{"formula": "Ba3La", "sg": "#225", "xc": "WC", "D(E) averaged from about 0.2 eV below to about 0.2 eV above EF [states/eV per atom]": 1.244, "mean Fermi velocity ⟨vF⟩ [10⁵ m/s]": 2.753, "shear modulus (VRH average) [GPa]": 11.39, "polycrystalline Young's modulus (Hill) [GPa]": 27.28, "single-crystal elastic constant C11 [GPa]": 24.56, "single-crystal elastic constant C12 [GPa]": 10.22}
{"formula": "Hf4Ir4Bi3Sb", "sg": "#215", "xc": "r2SCAN", "energy relative to the composition-weighted average of HfIrSb and HfIrBi in their F-43m forms [meV per atom]": 2.294}
{"formula": "Co2IrSi3", "sg": "#123", "xc": "r2SCAN-L", "formation energy per atom [eV atom⁻¹]": -0.2}
{"formula": "ThOsH6", "sg": "#166", "case": "2 GPa", "xc": "PBEsol", "calculated minimum direct band gap [eV]": 2.388}
{"formula": "BaGe2 (barium digermanide)", "sg": "#166", "xc": "optPBE-vdW", "volume [Å³ per atom]": 30, "expt.": "BaGe2 (I41/amd): volume = 27.93 Å³/atom (diffraction)"}
{"formula": "YCo2Ge2", "sg": "#139", "case": "+3% equibiaxial strain in (001)", "xc": "r2SCAN", "remark": "without LO-TO splitting", "highest phonon wavenumber at q = 0 (without LO–TO splitting) [cm⁻¹]": 280}
{"formula": "InAlP2", "sg": "#12", "xc": "HSE06", "volume [Å³ per atom]": 18}
{"formula": "Cs3Bi2Br9", "sg": "P-3m1", "xc": "r2SCAN", "volume [Å³ per atom]": 40, "expt.": "volume = 38.79 Å³/atom (diffraction)"}